Computed values

With HSE06@PBE, we obtain for Pb₂ZnSSe₂ [Cm] a theoretical band gap Eg of 1.65 eV.

Calculations on ordered Si₂.₅Ge₀.₅N₄ [Cc] ((001) plane strained biaxially by -1%) with r2SCAN yield a strain energy of 3.575 meV/atom and a ⟨σ∥⟩ (tension positive) of -4.974 GPa.

Calculations on Ga2NAs [P-4m2] with PBEsol yield a volume of 16.4 Å^3/atom.

Calculations on Sb₂WO₆ [Aea2] ((010) plane strained biaxially by -1%) with PBEsol yield a volume of 13.4 Å^3/atom. As measured, unstrained Sb2WO6 (P-1) has a volume of 14.04 Å³/atom (295 K, diffraction).

With SevenNet-l3i5 (machine-learned potential), we obtain for 10H-SiC [P3m1] ((0001) plane strained biaxially by +2.4%) a volume of 10.9 Å^3/atom. Experiment gives unstrained SiC (P3m1) a volume of 10.34 Å³/atom (diffraction).

Calculations on NaGe3 [Pm-3m] with PBE (remark: doubtful: it includes the strain energy of another functional's geometry) yield a ΔEf of 0.14 eV/atom.

With r2SCAN, we obtain for Cr2OSI2 [Pmm2] (at 1 GPa) a highest spin moment of any atom of 3.099 Bohr magnetons.

Calculations on hexagonal-diamond Ge [P6₃/mmc] ((0001) plane strained biaxially by -1.2%) with GFN1-xTB (tight binding) yield a volume of 23.9 Å^3/atom. When unstrained Ge (Fd-3m) is measured, the volume is 22.63 Å³/atom (298 K, diffraction).

Calculations on NaLaHf₂O₆ [I4̄2m] (+2% biaxial strain parallel to (110), zero out-of-plane strain) with r2SCAN yield a theoretical min. direct gap of 4.451 eV.

Calculations on ordered Sn₀.₇₅Si₀.₂₅C [P4̄3m] ((001) plane strained biaxially by -0.75%) with r2SCAN yield a theoretical min. direct gap of 2.005 eV.

Calculations on AgInV₂O₆ [P4/mmm] (at p = 4 GPa) with PBE yield an average DOS within approximately ±0.2 eV of the Fermi level of 0.386 states/eV per atom and a spin polarisation of the electronic states near the Fermi level of -5.30 %.

Calculations on BiFeO₃ [P4mm] ((001) plane strained biaxially by +0.8%) with vdW-DF yield a total magnetic moment per atom of 0.00 μB/atom. Measurements on BiFeO3 (perovskite) find a saturation moment per atom of 0.01 μB (in a saturating field, 5 K, weak ferromagnetism of canted antiferromagnet, epitaxial film, SQUID magnetometry).

Calculations on ordered In₁.₅Al₀.₅BN₃ [P31m] with LDA yield a volume of 10.8 Å^3/atom.

Calculations on Cu3PSb [Pmm2] with PBE yield a ΔEf of 0.09 eV/atom.

With GW (G0W0@PBE), we obtain for wurtzite BeO [P63mc] (+3% uniaxial strain along [11-20]) a theoretical min. direct gap of 10.11 eV. Experiment gives unstrained BeO (wurtzite, P63mc) a band gap of 10.6 eV.

Calculations on MgZnO2 [C2/m] (-3.6% uniaxial strain along [100], other dimensions held) with PBEsol (remark: doubtful) yield a harmonic mean of the directional hole effective masses of 0.922 m0.